- 1T''-vanadium ditelluride: r2SCAN+D3(BJ) mean atomic volume 24.3 Å^3/atom
- BaAgVTe3 (P21/m), (001) surface, 9.5 Å film: DFT-HSE06 (remark: doubtful: it includes the strain energy of another functional's geometry) E_surf 0.34 J/m^2
- intermetallic Ca2Rh2Zn (C2/c): DFT-r2SCAN mean atomic volume 20.3 Å^3/atom
- BaSiP2O8 (C2/m), Br_O center (4-fold site), substitution level 1/24: DFT (LDA) (remark: doubtful: it includes the strain energy of another functional's geometry) substitutional energy 5.25 eV
- magnesium cadmium zinc oxide (MgCd2Zn2O5) (I-4m2): r2SCAN0 theoretical max. energy gap near E_F 2.902 eV, theoretical energy gap between occupied and unoccupied states 2.902 eV
- samarium scandium silicide (SmScSi) (I4/mmm): MACE-MPA-0 (machine-learned potential) mean atomic volume 23.7 Å^3/atom [measured: volume = 23.48 Å³/atom (diffraction)]
- intermetallic Ir3Rh2 (I4/mmm), Co_Rh center, substitution level 1/10: DFT-r2SCAN (remark: doubtful) cell spin magnetic moment 2.925 μ_B
- intermetallic PdPt9Al6 (Pm), far configuration: MS-B86bl density of states within about 0.4 eV of the Fermi energy 0.290 states/eV per atom
- lithium silver chloride (LiAgCl2) (I-42d), neutral Va_Li center, 32 atoms/cell: vdW-DF-cx theoretical max. energy gap near E_F 2.878 eV, theoretical energy gap between occupied and unoccupied states 0.000 eV
- Sr4Zn3HgO8 (R-3m): DFT (LDA) (remark: doubtful: it includes the strain energy of another functional's geometry) mixing enthalpy with respect to R-3m SrZnO2 and R-3m SrHgO2 6.206 meV per atom
- Sc3In2Al3N8 (P2/m), Sn substituting for Al (site 1 of 2), 1 in 6: DFT (LDA) (remark: doubtful: it includes the strain energy of another functional's geometry) substitutional energy 4.20 eV
- MgC2 (P42/mnm), Se substituting for Mg, 1 in 16: SCAN+rVV10 (remark: doubtful: it includes the strain energy of another functional's geometry) substitutional energy 5.07 eV
- tantalum molybdenum nitride (Ta2MoN3) (Pmc21), neutral Va_N center (next to 2 Mo and 3 Ta), 24 atoms/cell: OFR2 density of states within about 0.4 eV of the Fermi energy 0.408 states/eV per atom
- intermetallic Ti3WAl2 (P4/mmm), neutral Va_W center, 24 atoms/cell: SG4 density of states within about 0.4 eV of the Fermi energy 0.853 states/eV per atom
- TiAl6 (C2/m), (100) surface, 9.5 Å film: DFT-r2SCAN average nearest-neighbor distance ⟨d_NN⟩ 2.736 Å, separation of the film's two opposite outermost atomic planes 8.348 Å, smallest interatomic separation 2.721 Å
- tantalum chromium germanide (TaCrGe), (10-10)-cut slab, ~12 Å thick, indexed on the ordered crystal's axes, outermost Ta replaced by Zr: DFT-PBEsol density of states within about 0.2 eV of the Fermi energy 0.759 states/eV per atom, spin polarization around the Fermi energy -7.85 %, largest local magnetic moment (spin contribution) 1.762 μ_B